Computed values

| compound | space group | case | method | remark | result | experiment |
|---|---|---|---|---|---|---|
| elemental selenium (Se) | #152 | at 1.5 GPa | WC | - | theoretical lowest direct bandgap 0.247 eV | Se (P21/c) at ambient pressure: optical gap 2.25 eV (optical absorption edge) |
| MgZnW2O8 | P2 | - | HSE06@PBE | - | theoretical band-gap energy 4.94 eV | - |
| argentous fluoride (AgF) | #221 | - | vdW-DF-cx | - | atomic volume 12.9 Å³/atom | AgF (Fm-3m): volume 14.89 Å³/atom (diffraction) |
| Pb2ZrSnO6 | Fm-3m | - | HSE06@PBE | - | theoretical lowest direct bandgap 3.674 eV | - |
| LiCu₇O₄ | #12 | - | PBEsol | without LO-TO splitting | top zone-centre optical mode 749 cm⁻¹ | - |
| LaLi₂In | #225 | at 1 GPa | r²SCAN | - | average DOS within approximately ±0.2 eV of the Fermi level 0.230 states/eV per atom; mean Fermi velocity ⟨v_F⟩ 4.198 10⁵ m/s | - |
| PtPdNi2Si4 | Pm | - | r²SCAN | - | electronic DOS g(E_F) 0.344 states/eV per atom | - |
| WMoS₄ | #187 | -1.5% biaxial strain in the (0001) plane | PBE+D3(BJ) | - | lattice strain perpendicular to the (0001) planes 0.514 % | - |
| MnCoPd₃Pt₃ | #25 | - | PBE | - | magnetic moment 0.97 μ_B/atom | - |
| SnGePb | #44 | - | PBEsol | - | atomic volume 32.4 Å³/atom | - |
| Ti₃Ta₃Al₂C₄ | #164 | - | PET-MAD-S 1.6 (machine-learned potential) | - | lowest optical phonon frequency at Γ (imaginary shown as negative) 56.19 cm⁻¹ | - |
| CrZn3As2Cl2 | Cmm2 | +4.5% shear strain between [010] and [001] | PBEsol | - | magnetic moment 0.49 μ_B/atom | - |